Simulation summary

| formula | symmetry | case | theory | calculated energy band gap [eV] | experimental value |
|---|---|---|---|---|---|
| orthorhombic MgB2Si2 | No. 58 | - | r2SCAN | 0.0 | - |
| PbMgSSe | P3m1 | - | LDA | 0.3 | - |
| trigonal MgCdZnS3 | No. 156 | - | PBE | 1.7 | - |
| orthorhombic Al2B4N5P | No. 38 | - | HSE06@PBE | 1.7 | - |
| monoclinic Mg4ZnCdO6 | No. 6 | - | PBEsol | 2.4 | - |
| cubic tripotassium hexafluorocobaltate | No. 225 | - | PBE | 0.0 | - |
| Ge4SSe2Te | Pm | +2.25% biaxial strain in the (001) plane, other dimensions held | rVV10 | 0.8 | - |
| trigonal ordered AlAs0.5P0.5 | No. 156 | - | PBEsol | 1.6 | - |
| δ-gallium(II) selenide | No. 186 | - | HSE06@PBE | 1.5 | GaSe (P63mc): band gap 3.5 eV (film, 1 layer, 77 K, scanning tunnelling spectroscopy) |
| trigonal SbBN2 | No. 156 | under 4 GPa pressure | HSEsol | 0.0 | - |
| trigonal WMoS2Se2 | No. 156 | (0001)-plane biaxial strain: +0.5% | GLLB-SC | 1.1 | WMoS2Se2 (alloy, P63/mmc): optical gap 1.74 eV (nanostructure, UV-Vis absorbance) |
| tetragonal RbInZr2O6 | No. 121 | under 6 GPa pressure | PBE | 1.8 | - |
| trigonal Ti2NbN3 | No. 164 | (0001)-plane biaxial strain: +1.6% | PBE | 0.0 | - |
| 1T'-tantalum(IV) telluride | No. 12 | (001)-plane biaxial strain: -0.5% | r2SCAN+D3(BJ) | 0.0 | unstrained TaTe2 (C2/m): band gap 0 eV (metallic, no gap) |
| hexagonal NaLiBa2Bi2 | No. 189 | - | PBE | 0.4 | - |
| 2H-WSSe | P63mc | - | r2SCAN+rVV10 | 0.9 | WSSe (P3m1): optical gap 1.89 eV (film, 1 layer, 4 K, reflectance contrast and photoluminescence) |
| W3MoTe8 | Pm | +2.25% uniaxial strain along [001], other dimensions held | LDA+SOC | 0.0 | - |
| monoclinic W3Nb | No. 10 | - | revTPSS | 0.0 | - |
| rhombohedral ordered Ga0.5Al1.5O3 | No. 148 | R-3 atomic arrangement with 12% mixed pairs | PBE0@PBE | 7.5 | Ga0.5Al1.5O3 (alloy, R-3c): band gap 7.88 eV (film, XPS energy-loss onset) |
| K2TaNbO6 | P4/mmm | - | PW91 | 1.8 | KTa0.5Nb0.5O3 (alloy): band gap 3.6 eV |
| WSeTe | - | atomically thin sheet | HSEsol | 2.0 | - |
| orthorhombic ordered Ta0.5Nb0.5O2 | No. 47 | [010] axis strained uniaxially by +1% | rVV10 | 0.0 | - |
| rhombohedral KH3F4 | No. 167 | [1-100] axis strained by +4.5%, remaining dimensions unchanged | HSE06@PBE | 9.4 | - |
| rock-salt titanium mononitride | No. 225 | [110] axis strained uniaxially by -1% | PBEsol | 0.0 | unstrained TiN (rock-salt (B1), Fm-3m): band gap 0 eV (a metal, no gap) |